Computed values

r2SCAN+rVV10 predicts that Th(PO₂Cl₂)(PO₄) (P2₁/c, No. 14) has a magnetic moment of 0.00 μB/atom.
r2SCAN gives CsKPtAs₂ (Cmcm, No. 63) a magnetic moment of 0.00 μB/atom.
r2SCAN predicts that Ni3Cd2S2 (R-3m) has a volume of 16.1 Å³/atom.
r2SCAN predicts that Rh3H8 (Pm-3m) has a magnetic moment of 0.00 μB/atom.
r2SCAN predicts that Rb₂NiO₂ (I4/mmm, No. 139) has a magnetic moment of 0.00 μB/atom.
r2SCAN predicts that LaCoC (P6₃/mmc, No. 194) has a formation energy of -0.12 eV/atom.
r2SCAN gives KFeO₃ (Pm3̄m, No. 221) a magnetic moment of 0.87 μB/atom.
r2SCAN gives VNiB2 (Pnma) a shear modulus of 168.3 GPa and a Young's modulus of 420 GPa.
r2SCAN+U gives CePa₂O₇ (R3̄m, No. 166) a computed least direct gap of 1.81 eV.
r2SCAN gives CsNaO₂ (P6₃/mmc, No. 194) a volume of 18.6 Å³/atom.
r2SCAN gives CsCu2Cl3 (Cmcm) a density of 3.93 g/cm³, an energy above competing phases of 34 meV/atom and a cohesive energy of 3.23 eV/atom.
r2SCAN gives CaCrSiO5 (C2/c) a largest atomic moment of 1.68 μB, a magnetisation of 0.27 T and a lead of parallel spins over the best other order of 0.0 meV per magnetic atom.
HSE06+D3 gives TiCl2F (P42/mmc) a formation energy of -2.47 eV/atom.
r2SCAN predicts that CaLaAl₄ (F4̄3m, No. 216) has a density of 3.63 g/cm³, a cohesive energy of 3.83 eV/atom and a states at Fermi level of 0.61 per eV per atom.
r2SCAN gives Ta2GaC MAX phase (P63/mmc) a formation energy of -0.58 eV/atom.
r2SCAN+rVV10 gives RbTaReO₆ (Cm, No. 8) a spin polarisation of a current along its best direction of 0.0 %, a largest altermagnetic splitting of 0.00 eV and a mean altermagnetic splitting of 0.000 eV.
PBE gives KMnCrCl₆ (P312, No. 149) a density of 2.38 g/cm³ and a cohesive energy of 3.30 eV/atom.
a learned potential, on a structure that the potential relaxed and DFT didn't gives Li₄SbO₅ (P1, No. 1) a volume by a learned potential, on a structure that it relaxed and DFT didn't of 9.47 Å³ per atom, a formation energy by a learned potential, on a structure that it relaxed and DFT didn't of -1.961 eV per atom and an energy above rivals by a learned potential, on a structure that it relaxed and DFT didn't of 70 meV per atom.
r2SCAN+rVV10 predicts that KTl2PdCl5 (P4/mmm) has a magnetic moment of 0.00 μB/atom.
r2SCAN gives Mn₃AsN (P4̄m2, No. 115) a magnetic moment of 0.00 μB/atom.
r2SCAN gives Pt₅HgAs (P4/mmm, No. 123) a formation energy of -0.14 eV/atom.
HSE06 gives K₃LiCr₂O₈ (P3̄m1, No. 164) a computed band gap of 4.39 eV.
Measurements on CsTa3O6(SeO3)2 (P-3m1) find a volume of 15.47 Å³/atom (293 K, diffraction). PBE predicts that CsTa3O6(SeO3)2 (P-3m1) has a volume of 16.6 Å³/atom.
r2SCAN gives Be₃BN₃ (P6₃/mmc, No. 194) a density of 2.48 g/cm³, an energy above competing phases of 178 meV/atom and a cohesive energy of 5.65 eV/atom.
r2SCAN predicts that Ba2SrPb2O7 (Cmc21) has a density of 7.42 g/cm³ and a cohesive energy of 4.70 eV/atom.
r2SCAN gives LiSiBO₄ (I4̄, No. 82) an electronic permittivity by r2SCAN of 2.62.
r2SCAN predicts that anti-Ruddlesden-Popper Ba₄Sb₂O (I4/mmm, No. 139) has an electronic permittivity by r2SCAN of 8.00.
r2SCAN predicts that CaMgIr₄B₄ (F222, No. 22) has a density of 10.21 g/cm³, an energy above competing phases of 6 meV/atom, a cohesive energy of 6.33 eV/atom and a states at Fermi level of 0.13 per eV per atom.
r2SCAN+rVV10 gives TeO₂ (tellurium(IV) oxide) (Fdd2, No. 43) a magnetic moment of 0.00 μB/atom.
r2SCAN+rVV10 gives GdOBr (gadolinium oxide bromide) (P4/nmm, No. 129) a density of 6.89 g/cm³, an energy above competing phases of -133 meV/atom and a cohesive energy of 6.09 eV/atom.
r2SCAN+U predicts that FeMoO₄ (ferrous molybdate) (I4₁md, No. 109) has a volume of 10.9 Å³/atom.
the learned potential PET-MAD, at its own relaxed structure and not DFT's gives NaWSbO₆ (Pc, No. 7) a volume, as a learned potential alone relaxes it of 12.19 Å³ per atom, a formation energy, as a learned potential alone relaxes it of -1.971 eV per atom and an energy above rivals, as a learned potential alone relaxes it of 44 meV per atom.